Computed values

Within SCAN+rVV10, trigonal Re₂NiO₈ (#164) (under biaxial strain of +1% in the (0001) plane) is found to have a cell volume per atom of 15 Å³/atom. cubic TaAlPb₂O₆ (#225) was studied in SCAN+rVV10, where its cell volume per atom equals 12 Å³/atom. Ga4AlSb5 (Imm2) was studied in DFT-HSE06, where its cell volume per atom equals 29 Å³/atom. tetragonal OsNaCsO₄ (#82) was studied in WC, where its cell volume per atom equals 23 Å³/atom. Within rVV10, orthorhombic MgLi₂Br₄ (#65) is found to have a cell volume per atom of 24 Å³/atom. Within PET-OMAD-S (machine-learned potential), tetragonal Li₂Te (#129) is found to have a cell volume per atom of 21 Å³/atom. When Li2Te (Fm-3m) is measured, the volume is 22.93 Å³/atom (diffraction). Within DFT-HSE06, monoclinic Sn₂Be₂P₃Sb (#5) is found to have a cell volume per atom of 22 Å³/atom. Within DFT (LDA), trigonal PbSi₆C (#156) is found to have a cell volume per atom of 18 Å³/atom. Within DFT-PBEsol, orthorhombic Pb₃SeTe₂ (#71) is found to have a cell volume per atom of 32 Å³/atom. tetragonal SnCeO₄ (#123) (under biaxial strain of -4.5% in the (001) plane) was studied in DFT-r2SCAN, where its cell volume per atom equals 11 Å³/atom. Within DFT-r2SCAN, Ca4PtPd (C2/m) is found to have a cell volume per atom of 32 Å³/atom. BaAg2SnS2Se2 (C2) (-2% biaxial strain in the (001) plane) was studied in TM, where its cell volume per atom equals 25 Å³/atom. rhombohedral VO (#166) was studied in vdW-DF2, where its cell volume per atom equals 10 Å³/atom. Measurements on VO (Fm-3m) find a volume of 8.57 Å³/atom (diffraction). trigonal ordered InSe₀.₅S₀.₅ (#156) was studied in DFT (LDA), where its cell volume per atom equals 26 Å³/atom. trigonal Be₃Cd₃Se₅Te (#156) was studied in DFT-r2SCAN, where its cell volume per atom equals 24 Å³/atom. tetragonal FeAgO₂ (#122) was studied in r2SCAN+rVV10, where its cell volume per atom equals 13 Å³/atom. In experiments on FeAgO2 (R-3m), the volume is 12.39 Å³/atom (diffraction). Within DFT-HSE06, monoclinic Ca₂O₂Cl₃ (#12) is found to have a cell volume per atom of 23 Å³/atom. cubic AlRh₂Mn (#225) was studied in HISS, where its cell volume per atom equals 14 Å³/atom. orthorhombic GaAlPdRu (#47) was studied in PET-OMAD-S (machine-learned potential), where its cell volume per atom equals 14 Å³/atom. Within SevenNet-l3i5 (machine-learned potential), triclinic Bi₄O₇ (#2) (under biaxial strain of +3% in the (100) plane) is found to have a cell volume per atom of 17 Å³/atom. As measured, unstrained Bi4O7 (P-1) has a volume of 15.47 Å³/atom (diffraction). monoclinic ordered La₃As₁.₅P₀.₅ (#8) ([100] axis strained uniaxially by +1.5%) was studied in BEEF-vdW, where its cell volume per atom equals 34 Å³/atom. rhombohedral LaBaNO (#160) (under biaxial strain of +0.5% in the (101̄0) plane) was studied in DFT-r2SCAN, where its cell volume per atom equals 20 Å³/atom. Within HSE06+D3(BJ), triclinic Te₂O₃F₂ (#2) (under biaxial strain of +1% in the (001) plane) is found to have a cell volume per atom of 15 Å³/atom. Within DFT-PBEsol, PdPt3S4 (Fmmm) is found to have a cell volume per atom of 18 Å³/atom.